Relaxed structures from a DFT study of interstitial Ag in AlF3 (R-3c)

They can include metastable forms and reference structures, such as a clean host or a free molecule. Learned potentials proposed many of the starting structures, and made any amorphous part.

A periodic cell (AgAl38F114, charge -1), relaxed in r2SCAN:
153
Lattice="0 0 -12.4844 7.326 9.8692 4.1615 12.21 -1.4099 -4.1615" pbc="T T T"
F 12.71 -0.005 -15.651
Al 12.275 1.367 -14.589
Ag 9.249 1.969 -13.744
F 11.414 0.219 -13.505
F 13.715 1.102 -13.532
F 11.809 2.787 -13.538
F 16.082 5.308 -13.507
F 6.755 0.669 -12.666
Al 4.964 -0.003 -12.544
Al 9.827 0.005 -12.461
Al 12.211 4.205 -12.476
F 10.842 -1.125 -11.455
F 10.766 3.825 -11.466
F 13.226 3.139 -11.449
F 3.425 3.207 -11.407
F 8.315 3.172 -11.412
F 5.866 3.886 -11.408
F 15.664 3.899 -11.432
F 12.6 5.581 -11.412
F 15.691 7.378 -11.449
F 18.131 8.125 -11.435
F 8.472 -0.427 -11.334
F 5.092 1.373 -11.303
F 10.351 1.321 -11.227
Al 4.849 2.823 -10.364
Al 9.774 2.785 -10.374
Al 14.653 2.829 -10.393
Al 12.194 7.015 -10.371
Al 17.114 7.062 -10.392
F 2.053 0.016 -9.367
F 6.895 0.002 -9.365
F 13.64 1.772 -9.353
F 9.339 4.215 -9.364
F 14.231 4.242 -9.364
F 11.209 5.882 -9.372
F 6.316 5.985 -9.363
F 16.105 5.971 -9.361
F 8.783 6.706 -9.39
F 13.664 6.702 -9.368
F 11.821 0.001 -9.345
F 8.75 1.745 -9.34
F 6.31 2.491 -9.346
F 11.206 2.537 -9.282
F 4.449 4.255 -9.344
F 16.698 8.439 -9.342
F 3.89 1.798 -9.245
F 11.704 8.288 -9.226
Al 2.447 1.41 -8.295
Al 7.315 1.406 -8.321
Al 12.224 1.421 -8.309
Al 9.775 5.627 -8.332
Al 14.67 5.649 -8.322
Al 4.887 5.656 -8.314
Al 7.338 9.857 -8.329
F 8.341 0.334 -7.287
F 13.263 0.362 -7.291
F 10.806 1.046 -7.278
F 1.03 1.07 -7.262
F 5.9 1.059 -7.268
F 7.743 2.822 -7.291
F 12.666 2.827 -7.263
F 5.899 4.592 -7.294
F 10.782 4.562 -7.279
F 15.663 4.574 -7.279
F 8.306 5.324 -7.349
F 13.226 5.314 -7.295
F 10.181 7.008 -7.263
F 15.095 7.027 -7.259
F 5.322 7.058 -7.274
F 13.217 8.716 -7.266
F 8.351 8.792 -7.287
F 10.805 9.462 -7.292
F 3.448 0.327 -7.249
F 2.86 2.816 -7.232
Al 7.349 4.257 -6.27
Al 12.233 4.252 -6.253
Al 9.801 8.463 -6.257
Al 4.886 0.007 -6.215
Al 9.769 -0.002 -6.237
Al 14.661 8.455 -6.235
F 9.384 1.44 -5.26
F 6.306 3.231 -5.263
F 8.857 3.979 -5.34
F 11.188 -0.354 -5.187
F 6.304 -0.348 -5.175
F 4.473 1.439 -5.204
F 14.196 1.463 -5.221
F 11.247 3.181 -5.222
F 3.86 3.914 -5.178
F 13.666 3.935 -5.198
F 6.94 5.666 -5.216
F 11.802 5.655 -5.203
F 16.661 5.66 -5.207
F 8.781 7.413 -5.193
F 13.66 7.385 -5.17
F 18.536 7.393 -5.181
F 6.343 8.127 -5.198
F 11.211 8.119 -5.181
F 16.069 8.109 -5.142
Al 14.662 2.841 -4.164
Al 4.916 2.863 -4.174
Al 9.787 2.868 -4.24
Al 7.35 7.064 -4.159
Al 12.222 7.06 -4.151
Al 17.099 7.049 -4.149
F 8.34 2.684 -3.328
F 10.884 1.762 -3.222
F 6.035 1.899 -3.246
F 2.871 -0.002 -3.08
F 7.693 -0.049 -3.062
F 3.522 2.462 -3.08
F 13.244 2.507 -3.112
F 5.306 4.292 -3.143
F 10.249 4.256 -3.132
F 15.085 4.252 -3.117
F 8.352 5.979 -3.126
F 13.221 5.978 -3.109
F 5.91 6.737 -3.121
F 10.793 6.718 -3.104
F 15.675 6.702 -3.103
F 7.794 8.447 -3.092
F 17.521 8.447 -3.095
F 12.633 8.461 -3.094
Al 9.774 5.645 -2.085
Al 14.656 5.643 -2.074
Al 4.894 5.665 -2.078
Al 7.347 9.865 -2.062
Al 2.456 1.427 -2.048
F 5.531 0.128 -1.873
Al 6.999 1.195 -1.889
F 1.391 0.332 -1.085
F 6.683 2.936 -1.101
F 14.253 7.057 -1.058
F 3.887 4.585 -1.037
F 8.728 4.572 -1.049
F 13.637 4.575 -1.031
F 11.184 5.266 -1.024
F 6.307 5.378 -1.005
F 9.367 7.048 -1.028
F 11.206 8.808 -1.007
F 16.073 8.828 -1.022
F 8.774 9.528 -1.016
F 3.729 1.132 -0.855
Al 7.265 4.215 0.002
Al 9.782 8.463 0.031
Al 14.646 8.45 0.024
F 7.734 5.626 1.041
F 5.897 7.382 1.044
F 13.216 7.964 0.991
F 8.332 8.114 1.038
F 10.767 7.37 1.064
Al 7.333 7.039 2.08
F 6.905 8.44 3.127

A periodic cell (AgAl16F48, charge +2, atomic moments summing to 1 μB), relaxed in r2SCAN with forces of up to 0.19 eV/Å left:
65
Lattice="-4.884 -8.4593 0 -9.768 0 0 -4.884 -2.8198 -8.323" pbc="T T T"
Al -19.487 -11.261 -8.312
Al -14.656 -11.272 -8.319
Al -17.078 -7.087 -8.307
Al -12.202 -7.054 -8.303
F -14.183 -9.887 -7.284
F -9.286 -9.865 -7.292
F -16.091 -8.168 -7.299
F -11.173 -8.13 -7.324
F -13.647 -7.4 -7.331
F -8.751 -7.354 -7.269
F -6.872 -5.661 -7.262
F -11.77 -5.625 -7.333
F -13.65 -3.914 -7.278
F -8.768 -3.917 -7.28
F -11.203 -3.132 -7.305
F -6.294 -3.121 -7.288
Al -7.298 -4.213 -6.364
Al -14.659 -8.474 -6.285
Al -9.742 -8.475 -6.275
Al -12.188 -4.212 -6.284
F -15.049 -7.039 -5.26
F -10.743 -4.581 -5.254
F -15.639 -9.533 -5.209
F -10.772 -9.534 -5.223
F -8.334 -8.786 -5.203
F -13.219 -8.735 -5.23
F -10.209 -7.08 -5.217
F -13.139 -5.324 -5.227
F -5.891 -4.59 -5.175
F -12.622 -2.836 -5.211
F -7.708 -2.804 -5.216
F -8.296 -5.246 -5.114
Al -17.086 -9.873 -4.206
Al -12.221 -9.735 -4.215
Al -14.499 -5.721 -4.208
Al -9.885 -5.707 -4.189
Ag -7.322 -4.232 -3.326
F -6.9 -8.484 -3.129
F -11.737 -8.446 -3.117
F -13.591 -6.768 -3.128
F -8.704 -6.628 -3.137
F -6.187 -6.113 -3.129
F -11.239 -5.977 -3.118
F -9.487 -4.211 -3.131
F -4.511 -4.243 -3.143
F -11.219 -2.467 -3.121
F -6.304 -2.432 -3.1
F -8.721 -1.796 -3.142
F -3.866 -1.75 -3.134
Al -12.193 -7.061 -2.034
Al -7.299 -7.149 -2.043
Al -9.854 -2.751 -2.035
Al -4.77 -2.795 -2.033
F -7.694 -5.627 -1.121
F -5.911 -3.873 -1.115
F -8.336 -3.199 -1.122
F -13.176 -8.166 -1.039
F -8.33 -8.158 -1.041
F -10.737 -7.364 -1.047
F -5.862 -7.39 -1.024
F -12.653 -5.647 -1.038
F -10.773 -3.89 -1.021
F -3.398 -3.156 -1.016
F -10.205 -1.376 -1.019
F -5.292 -1.413 -1.037

A periodic cell (AgAl38F114, charge +1), relaxed in r2SCAN:
153
Lattice="0 0 -12.4844 7.326 9.8692 4.1615 12.21 -1.4099 -4.1615" pbc="T T T"
F 12.605 -0.058 -15.595
Al 12.216 1.31 -14.535
F 6.31 0.324 -13.509
F 11.176 0.319 -13.519
F 13.639 1.042 -13.499
F 8.758 1.074 -13.525
F 11.852 2.805 -13.534
F 16.114 5.289 -13.519
Al 4.874 -0.001 -12.472
Al 9.746 -0.008 -12.473
Al 12.21 4.23 -12.43
F 10.189 1.411 -11.453
F 3.509 3.15 -11.453
F 15.662 3.887 -11.453
F 18.082 8.116 -11.467
F 10.771 -1.069 -11.442
F 3.432 -0.332 -11.446
F 8.319 -0.322 -11.443
F 5.316 1.399 -11.427
F 8.335 3.156 -11.439
F 13.238 3.165 -11.446
F 5.894 3.893 -11.427
F 10.774 3.872 -11.445
F 12.62 5.652 -11.445
F 15.656 7.383 -11.442
Al 4.909 2.805 -10.38
Al 9.759 2.807 -10.393
Al 14.668 2.818 -10.394
Al 12.204 7.064 -10.394
Al 17.088 7.052 -10.413
F 2.011 0 -9.364
F 6.902 -0.002 -9.354
F 11.782 -0.006 -9.368
F 3.876 1.747 -9.353
F 8.764 1.735 -9.353
F 13.641 1.756 -9.362
F 11.201 2.476 -9.364
F 4.458 4.227 -9.364
F 9.353 4.227 -9.362
F 14.234 4.232 -9.364
F 6.322 5.967 -9.365
F 11.197 5.98 -9.364
F 16.093 5.976 -9.367
F 8.757 6.718 -9.367
F 13.637 6.705 -9.362
F 11.774 8.461 -9.354
F 16.66 8.46 -9.365
F 6.332 2.482 -9.347
Al 2.453 1.397 -8.305
Al 7.332 1.401 -8.31
Al 12.209 1.395 -8.332
Al 4.902 5.623 -8.312
Al 9.757 5.648 -8.332
Al 14.666 5.646 -8.332
F 3.448 0.338 -7.265
F 8.339 0.318 -7.284
F 13.226 0.338 -7.287
F 1.009 1.078 -7.28
F 5.898 1.084 -7.266
F 10.782 1.069 -7.277
F 2.868 2.82 -7.277
F 7.758 2.81 -7.274
F 12.621 2.807 -7.279
F 5.887 4.545 -7.282
F 10.775 4.586 -7.28
F 15.662 4.573 -7.277
F 8.332 5.295 -7.287
F 13.238 5.296 -7.278
F 5.309 7.04 -7.279
F 10.187 7.047 -7.277
F 15.072 7.055 -7.287
F 8.313 8.774 -7.3
F 13.207 8.795 -7.275
Al 0.006 0.004 -6.251
Al 9.776 -0.029 -6.261
Al 7.314 4.228 -6.251
Al 12.211 4.229 -6.294
Al 9.739 8.467 -6.261
Al 14.657 8.471 -6.251
Al 4.884 0.028 -6.218
F 6.318 -0.337 -5.192
F 11.199 -0.337 -5.204
F 4.452 1.421 -5.185
F 9.341 1.376 -5.212
F 14.254 1.402 -5.225
F 6.319 3.158 -5.192
F 11.158 3.204 -5.191
F 13.624 3.831 -5.19
F 3.883 3.901 -5.191
F 8.739 3.873 -5.224
F 6.909 5.647 -5.21
F 16.671 5.638 -5.205
F 11.848 5.653 -5.19
F 8.761 7.388 -5.205
F 13.637 7.413 -5.225
F 18.548 7.372 -5.223
F 6.32 8.147 -5.223
F 11.174 8.14 -5.212
F 16.088 8.111 -5.209
Al 9.681 2.77 -4.192
Al 14.739 2.769 -4.191
Al 17.128 7.049 -4.186
Al 7.31 7.078 -4.187
Al 12.211 7.149 -4.191
Al 4.888 2.828 -4.149
F 2.888 0.005 -3.12
F 7.752 -0.003 -3.104
F 5.881 1.745 -3.104
F 10.816 1.813 -3.121
F 13.335 2.282 -3.12
F 8.302 2.434 -3.13
F 3.455 2.493 -3.114
F 5.323 4.242 -3.123
F 9.962 4.229 -3.121
Ag 12.21 4.229 -3.12
F 15.002 4.23 -3.121
F 8.301 6.031 -3.111
F 13.335 6.176 -3.122
F 10.815 6.646 -3.12
F 5.885 6.741 -3.139
F 15.726 6.714 -3.111
F 7.757 8.479 -3.144
F 12.611 8.512 -3.13
F 17.549 8.451 -3.139
Al 2.45 1.399 -2.09
Al 7.302 1.394 -2.057
Al 4.906 5.66 -2.1
Al 9.679 5.684 -2.051
Al 14.736 5.694 -2.052
F 3.905 4.582 -1.051
F 13.623 4.631 -1.051
F 11.157 5.253 -1.051
F 1.423 0.34 -1.047
F 3.873 1.073 -1.031
F 6.901 2.818 -1.031
F 8.735 4.585 -1.016
F 6.321 5.308 -1.041
F 9.341 7.08 -1.034
F 14.257 7.061 -1.017
F 11.205 8.796 -1.041
F 16.09 8.79 -1.041
F 8.765 9.539 -1.042
Al 7.31 4.225 0.017
Al 9.773 8.481 0.011
Al 14.658 8.474 0.017
F 7.756 5.636 1.043
F 5.909 7.371 1.018
F 10.781 7.389 1.031
F 8.343 8.125 1.043
F 13.219 8.121 1.045
Al 7.327 7.042 2.072
F 6.879 8.449 3.1
Al 7.309 9.841 4.137

A periodic cell (AgAl38F114, atomic moments summing to 0.6 μB), relaxed in r2SCAN:
153
Lattice="0 0 -12.4844 7.326 9.8692 4.1615 12.21 -1.4099 -4.1615" pbc="T T T"
F 12.589 -0.09 -15.558
Al 12.204 1.337 -14.538
F 6.311 0.332 -13.517
F 11.181 0.298 -13.514
F 13.624 1.032 -13.481
F 8.752 1.066 -13.522
F 16.135 5.301 -13.514
F 11.816 2.749 -13.439
Al 4.88 0 -12.477
Al 9.753 -0.007 -12.475
Al 12.213 4.229 -12.442
F 3.436 -0.33 -11.453
F 18.081 8.094 -11.469
F 10.765 -1.07 -11.429
F 8.328 -0.328 -11.441
F 5.33 1.393 -11.428
F 10.183 1.404 -11.442
F 8.337 3.152 -11.438
F 13.23 3.167 -11.413
F 5.919 3.893 -11.422
F 10.784 3.881 -11.413
F 15.676 3.885 -11.443
F 12.626 5.641 -11.412
F 15.656 7.382 -11.428
Al 12.215 -1.4 -10.406
Al 4.911 2.808 -10.392
Al 9.763 2.812 -10.394
Al 14.667 2.817 -10.395
Al 17.088 7.046 -10.406
Al 12.21 7.06 -10.394
F 2.011 0 -9.362
F 6.91 0.006 -9.364
F 11.78 -0.002 -9.363
F 8.763 1.741 -9.354
F 13.649 1.744 -9.361
F 3.874 1.75 -9.362
F 6.33 2.477 -9.355
F 11.197 2.467 -9.362
F 4.474 4.223 -9.36
F 9.342 4.229 -9.361
F 14.248 4.232 -9.364
F 6.336 5.972 -9.352
F 11.195 5.991 -9.362
F 16.096 5.971 -9.363
F 8.765 6.721 -9.363
F 13.649 6.717 -9.362
F 16.661 8.449 -9.353
F 11.782 8.462 -9.355
Al 2.447 1.404 -8.309
Al 7.332 1.403 -8.315
Al 12.212 1.4 -8.328
Al 4.903 5.627 -8.314
Al 9.763 5.646 -8.328
Al 14.665 5.644 -8.328
F 8.341 0.318 -7.291
F 13.226 0.329 -7.291
F 3.441 0.358 -7.26
F 1.012 1.082 -7.266
F 5.9 1.097 -7.267
F 10.781 1.063 -7.283
F 2.874 2.822 -7.276
F 7.751 2.818 -7.292
F 12.628 2.818 -7.31
F 5.893 4.553 -7.279
F 10.783 4.577 -7.31
F 15.673 4.574 -7.283
F 8.329 5.303 -7.29
F 13.229 5.295 -7.311
F 5.316 7.034 -7.267
F 10.186 7.054 -7.283
F 15.085 7.057 -7.291
F 8.322 8.765 -7.302
F 13.222 8.8 -7.291
Al 9.776 -0.024 -6.256
Al 7.319 4.228 -6.251
Al 12.214 4.23 -6.282
Al 9.748 8.467 -6.256
Al 14.659 8.469 -6.251
Al 4.884 0.027 -6.231
F 11.13 3.147 -5.286
F 13.693 3.834 -5.286
F 11.817 5.71 -5.286
F 6.32 -0.344 -5.203
F 11.204 -0.346 -5.206
F 4.463 1.421 -5.194
F 9.326 1.371 -5.217
F 14.28 1.408 -5.246
F 6.313 3.158 -5.203
F 3.884 3.897 -5.194
F 8.735 3.852 -5.246
F 6.912 5.644 -5.201
F 16.682 5.644 -5.207
F 8.755 7.392 -5.206
F 13.626 7.431 -5.245
F 18.546 7.382 -5.215
F 6.317 8.138 -5.215
F 16.089 8.114 -5.201
F 11.181 8.159 -5.217
Al 4.891 2.826 -4.153
Al 9.711 2.774 -4.19
Al 14.724 2.791 -4.19
Al 17.128 7.048 -4.174
Al 7.315 7.077 -4.174
Al 12.204 7.124 -4.19
F 8.284 2.403 -3.167
F 12.594 8.546 -3.168
F 2.883 0.004 -3.117
F 7.742 -0.02 -3.099
F 5.873 1.739 -3.105
F 10.773 1.738 -3.12
F 13.397 2.176 -3.123
F 3.456 2.481 -3.131
F 5.327 4.241 -3.129
F 9.84 4.231 -3.122
Ag 12.213 4.229 -3.119
F 15.089 4.228 -3.12
F 8.285 6.064 -3.074
F 13.399 6.284 -3.121
F 5.878 6.741 -3.141
F 10.775 6.721 -3.121
F 15.765 6.714 -3.075
F 7.743 8.495 -3.146
F 17.556 8.461 -3.141
Al 2.451 1.403 -2.09
Al 7.308 1.394 -2.069
Al 4.906 5.656 -2.094
Al 9.712 5.684 -2.053
Al 14.723 5.668 -2.053
F 3.923 4.57 -1.053
F 1.43 0.342 -1.039
F 3.882 1.066 -1.042
F 6.909 2.822 -1.041
F 8.737 4.607 -0.996
F 13.694 4.627 -0.953
F 6.325 5.311 -1.039
F 11.13 5.314 -0.954
F 9.325 7.09 -1.029
F 14.279 7.05 -0.996
F 11.204 8.809 -1.037
F 16.094 8.788 -1.039
F 8.76 9.548 -1.03
Al 7.322 4.231 0.014
Al 9.774 8.479 0.009
Al 14.66 8.465 0.013
F 3.55 3.151 0.995
F 5.933 7.378 1.016
F 10.782 7.401 1.042
F 13.218 8.125 1.046
F 7.761 5.634 1.057
F 8.349 8.134 1.055
Al 7.337 7.043 2.078
F 6.894 8.449 3.108
Al 7.313 9.844 4.149

A periodic cell (AgAl38F114, charge +2, atomic moments summing to 1 μB), relaxed in r2SCAN:
153
Lattice="0 0 -12.4844 7.326 9.8692 4.1615 12.21 -1.4099 -4.1615" pbc="T T T"
F 12.608 -0.063 -15.595
Al 12.169 1.254 -14.507
F 11.866 2.83 -13.584
F 6.313 0.334 -13.506
F 11.168 0.287 -13.481
F 8.755 1.07 -13.507
F 13.636 1.06 -13.531
F 16.152 5.293 -13.514
Al 4.874 0.005 -12.477
Al 9.723 -0.025 -12.445
Al 12.196 4.23 -12.402
F 3.415 -0.312 -11.47
F 13.242 3.168 -11.457
F 10.758 3.869 -11.458
F 15.674 3.89 -11.453
F 12.628 5.656 -11.454
F 18.081 8.12 -11.472
F 10.757 -1.088 -11.427
F 8.3 -0.322 -11.427
F 5.302 1.412 -11.431
F 10.181 1.4 -11.436
F 3.468 3.165 -11.424
F 8.329 3.155 -11.435
F 5.886 3.896 -11.438
F 15.659 7.391 -11.44
Al 4.921 2.808 -10.37
Al 9.747 2.799 -10.385
Al 14.681 2.818 -10.391
Al 12.205 7.074 -10.389
Al 17.094 7.054 -10.407
F 2 0.015 -9.384
F 11.788 -0.011 -9.375
F 3.874 1.753 -9.357
F 13.643 1.762 -9.367
F 11.202 2.479 -9.366
F 4.472 4.232 -9.36
F 9.352 4.228 -9.364
F 14.24 4.233 -9.365
F 6.339 5.963 -9.36
F 11.199 5.979 -9.367
F 16.099 5.979 -9.364
F 8.756 6.726 -9.377
F 13.636 6.704 -9.36
F 11.776 8.469 -9.355
F 16.651 8.453 -9.353
F 6.889 -0.006 -9.338
F 8.758 1.731 -9.348
F 6.337 2.485 -9.341
Al 2.45 1.4 -8.312
Al 7.332 1.404 -8.3
Al 12.211 1.387 -8.344
Al 4.935 5.613 -8.291
Al 14.674 5.649 -8.335
Al 9.748 5.658 -8.343
F 3.449 0.344 -7.272
F 8.335 0.317 -7.278
F 13.235 0.335 -7.3
F 1.002 1.079 -7.297
F 5.897 1.095 -7.257
F 10.782 1.062 -7.289
F 2.861 2.823 -7.286
F 7.777 2.809 -7.262
F 12.625 2.804 -7.274
F 5.903 4.531 -7.271
F 10.76 4.589 -7.271
F 15.675 4.576 -7.279
F 8.334 5.298 -7.289
F 13.239 5.293 -7.269
F 5.321 7.04 -7.273
F 10.187 7.059 -7.295
F 15.058 7.057 -7.278
F 8.298 8.771 -7.323
F 13.192 8.8 -7.259
Al 9.773 -0.025 -6.266
Al 12.195 4.23 -6.323
Al 9.721 8.486 -6.294
Al 4.881 0.042 -6.213
Al 7.334 4.225 -6.241
Al 14.643 8.471 -6.24
F 11.167 8.18 -5.253
F 6.318 -0.335 -5.191
F 11.2 -0.335 -5.215
F 4.455 1.426 -5.18
F 9.35 1.39 -5.213
F 14.254 1.404 -5.236
F 6.342 3.156 -5.185
F 13.631 3.848 -5.161
F 3.896 3.899 -5.199
F 8.775 3.895 -5.197
F 6.916 5.647 -5.213
F 16.68 5.638 -5.214
F 8.768 7.398 -5.223
F 13.628 7.397 -5.193
F 18.554 7.369 -5.222
F 6.331 8.15 -5.226
F 16.079 8.11 -5.205
F 11.219 3.201 -5.146
F 11.857 5.63 -5.143
Al 14.793 2.741 -4.241
Al 4.901 2.832 -4.151
Al 9.699 2.768 -4.184
Al 7.328 7.076 -4.2
Al 17.133 7.053 -4.2
Al 12.158 7.207 -4.221
F 13.22 2.302 -3.19
F 2.895 -0.004 -3.128
F 7.767 0.023 -3.105
F 5.9 1.756 -3.105
F 10.801 1.782 -3.103
F 3.464 2.495 -3.115
F 8.334 2.483 -3.099
F 5.334 4.249 -3.13
F 10.176 4.229 -3.121
Ag 12.455 4.232 -3.121
F 14.931 4.233 -3.12
F 8.332 5.988 -3.142
F 5.909 6.75 -3.147
F 10.796 6.678 -3.14
F 15.679 6.706 -3.142
F 17.529 8.442 -3.136
F 7.772 8.467 -3.145
F 12.615 8.522 -3.139
F 13.214 6.16 -3.049
Al 2.457 1.385 -2.111
Al 4.937 5.674 -2.12
Al 9.694 5.683 -2.059
Al 7.336 9.866 -2.096
Al 7.312 1.408 -2.048
Al 14.789 5.727 -1.999
F 1.423 0.345 -1.055
F 3.944 4.584 -1.053
F 13.632 4.62 -1.079
F 6.344 5.316 -1.053
F 11.216 5.255 -1.096
F 8.77 9.536 -1.05
F 3.875 1.082 -1.041
F 6.898 2.826 -1.028
F 8.763 4.565 -1.04
F 9.349 7.065 -1.038
F 14.255 7.068 -1.008
F 11.207 8.798 -1.047
F 16.087 8.797 -1.037
Al 7.32 4.227 0.012
Al 9.774 8.478 0.004
Al 14.663 8.5 0.034
F 7.759 5.637 1.032
F 5.889 7.369 1.021
F 10.784 7.389 1.031
F 8.338 8.125 1.029
F 13.227 8.133 1.055
Al 7.327 7.043 2.062
F 6.87 8.451 3.082
Al 7.301 9.836 4.117

A periodic cell (AgAl16F48, charge +1), relaxed in r2SCAN:
65
Lattice="-4.884 -8.4593 0 -9.768 0 0 -4.884 -2.8198 -8.323" pbc="T T T"
Al -12.114 -7.043 -8.281
Al -7.395 -7.036 -8.282
Al -14.634 -2.857 -8.284
Al -9.759 -2.938 -8.294
F -13.317 -3.782 -7.539
F -8.441 -3.806 -7.517
F -14.223 -9.901 -7.294
F -9.3 -9.872 -7.31
F -16.07 -8.133 -7.287
F -13.598 -7.446 -7.271
F -8.789 -7.41 -7.267
F -11.186 -8.166 -7.244
F -11.729 -5.686 -7.22
F -6.888 -5.71 -7.192
F -10.888 -3.345 -7.001
F -5.996 -3.346 -7.002
Al -14.636 -8.495 -6.18
Al -9.754 -8.515 -6.217
Al -12.209 -4.253 -6.225
Al -7.303 -4.258 -6.214
F -13.507 -5.198 -5.465
F -8.607 -5.19 -5.425
F -15.65 -9.581 -5.202
F -10.741 -9.599 -5.186
F -13.189 -8.82 -5.187
F -8.304 -8.803 -5.194
F -15.092 -7.104 -5.171
F -10.191 -7.129 -5.15
F -12.667 -2.82 -5.244
F -7.776 -2.819 -5.242
F -11.066 -4.741 -4.946
F -6.178 -4.732 -4.923
Al -14.638 -5.662 -4.171
Al -9.764 -5.681 -4.197
Al -12.215 -1.455 -4.174
Al -7.3 -1.462 -4.166
F -13.361 -6.622 -3.39
F -8.475 -6.576 -3.293
F -4.412 -4.241 -3.154
F -11.766 -8.554 -3.075
F -6.866 -8.549 -3.089
F -9.377 -4.248 -3.115
F -6.323 -2.556 -3.124
F -11.197 -2.517 -3.148
F -8.747 -1.769 -3.127
F -3.881 -1.764 -3.126
F -10.973 -6.208 -2.952
F -5.982 -6.191 -2.888
Al -12.273 -7.134 -2.105
Al -7.24 -7.138 -2.096
Al -4.873 -2.855 -2.104
Al -9.766 -2.778 -2.097
F -13.546 -8.006 -1.289
F -8.604 -7.998 -1.251
F -12.584 -5.639 -1.077
F -7.531 -5.643 -1.069
Ag -9.772 -5.724 -0.988
F -5.838 -3.91 -1.018
F -10.871 -3.759 -1.027
F -8.349 -3.244 -1.025
F -3.469 -3.159 -1.019
F -5.32 -1.488 -1.01
F -10.182 -1.448 -0.996
F -11.111 -7.668 -0.8
F -6.173 -7.608 -0.77

A periodic cell (AgAl16F48, charge -1), relaxed in r2SCAN with forces of up to 0.17 eV/Å left:
65
Lattice="-4.884 -8.4593 0 -9.768 0 0 -4.884 -2.8198 -8.323" pbc="T T T"
Al -4.891 -2.822 -8.296
F -6.965 -5.617 -7.357
F -11.209 -3.283 -7.432
F -11.191 -8.115 -7.338
F -13.633 -7.442 -7.305
F -8.782 -7.377 -7.285
F -8.774 -3.875 -7.262
F -14.34 -9.903 -7.247
F -9.364 -9.868 -7.235
F -16.105 -8.067 -7.24
F -11.816 -5.684 -7.247
F -13.648 -3.902 -7.242
F -6.32 -3.165 -7.234
Al -14.668 -8.449 -6.223
Al -9.797 -8.408 -6.24
Al -7.377 -4.27 -6.241
Al -12.155 -4.25 -6.248
F -12.192 -2.674 -5.425
F -6.016 -4.872 -5.294
F -10.95 -9.348 -5.241
F -13.249 -8.84 -5.207
F -8.368 -8.726 -5.17
F -14.965 -7.043 -5.184
F -10.23 -7.014 -5.199
F -8.384 -5.335 -5.202
F -10.73 -4.587 -5.21
F -7.75 -2.864 -5.151
F -15.656 -9.385 -5.096
F -13.127 -5.333 -5.148
Ag -4.755 -2.891 -4.763
Al -7.361 -9.826 -4.096
Al -14.598 -5.647 -4.081
Al -9.781 -5.647 -4.126
Al -7.403 -1.412 -4.102
F -11.786 -8.456 -3.104
F -6.783 -8.381 -3.104
F -13.638 -6.884 -3.125
F -8.776 -6.728 -3.098
F -11.229 -5.969 -3.105
F -6.343 -5.98 -3.13
F -9.349 -4.224 -3.105
F -11.243 -2.507 -3.097
F -8.91 -1.688 -3.137
F -6.636 -2.398 -2.839
F -4.381 -4.658 -2.651
F -3.677 -1.369 -2.748
Al -4.851 -2.83 -2.206
Al -12.218 -7.078 -2.062
Al -7.305 -7.036 -2.071
Al -9.814 -2.811 -2.068
F -10.747 -7.399 -1.077
F -7.751 -5.602 -1.081
F -13.206 -8.154 -0.983
F -5.874 -7.356 -0.991
F -12.601 -5.718 -0.959
F -10.787 -3.921 -1.038
F -5.919 -3.824 -1.015
F -3.45 -3.168 -1.038
F -8.403 -3.133 -1.002
F -10.232 -1.407 -0.999
F -5.266 -1.434 -1.04
F -8.285 -8.041 -0.95
Al -7.33 -4.212 -0.031
Al -2.471 -4.235 -0.018
Al -4.879 -0.027 -0.039

A periodic cell (AgAl16F48, charge -1), relaxed in r2SCAN with forces of up to 0.16 eV/Å left:
65
Lattice="-4.884 -8.4593 0 -9.768 0 0 -4.884 -2.8198 -8.323" pbc="T T T"
Al -14.638 -2.864 -8.319
F -14.258 -9.891 -7.315
F -9.341 -9.862 -7.3
F -11.735 -5.625 -7.294
F -6.822 -5.624 -7.278
F -13.622 -3.898 -7.285
F -11.18 -3.164 -7.301
F -6.29 -3.15 -7.252
F -11.205 -8.052 -7.245
F -16.005 -7.979 -7.244
F -8.741 -3.903 -7.227
F -13.538 -7.48 -7.133
F -8.607 -7.311 -6.985
Al -12.172 -4.243 -6.253
Al -14.664 -8.492 -6.224
Al -9.77 -8.434 -6.217
Al -7.292 -4.275 -6.238
F -15.73 -9.546 -5.257
F -10.859 -9.512 -5.32
F -13.163 -5.402 -5.303
F -8.313 -5.33 -5.173
F -10.744 -4.559 -5.186
F -5.864 -4.629 -5.235
F -7.735 -2.895 -5.171
F -12.616 -2.844 -5.229
F -13.312 -8.952 -5.115
F -8.405 -8.862 -5.14
F -15.023 -7.102 -5.125
F -10.223 -7.054 -5.139
Al -14.578 -5.642 -4.192
Al -7.283 -1.487 -4.153
Al -12.219 -1.438 -4.155
Al -9.747 -5.641 -4.141
F -4.282 -4.116 -3.455
F -6.06 -2.424 -3.331
F -11.772 -8.491 -3.18
F -6.866 -8.458 -3.151
F -6.299 -6.004 -3.153
F -11.106 -2.478 -3.217
F -13.552 -6.706 -3.122
F -8.751 -6.746 -3.115
F -11.171 -5.984 -3.107
F -9.3 -4.267 -3.068
F -3.794 -1.734 -3.069
F -8.604 -1.887 -2.971
Al -12.115 -7.133 -2.084
Al -7.329 -7.077 -2.096
Al -9.819 -2.855 -2.041
Al -4.8 -2.925 -2.022
F -6.641 -3.424 -1.389
F -10.626 -7.574 -1.19
F -10.93 -3.953 -1.189
F -13.214 -8.192 -1.078
F -10.266 -1.381 -1.081
F -8.247 -8.175 -1.011
F -5.891 -7.437 -1.048
F -7.767 -5.682 -1.015
Ag -4.811 -5.236 -1.035
F -3.201 -2.748 -0.984
F -5.268 -1.474 -1.006
F -12.238 -5.922 -0.815
F -8.765 -3.217 -0.68
Al -7.4 -4.187 -0.005
Al -2.535 -4.187 -0.044
Al -4.828 -0.072 -0.012
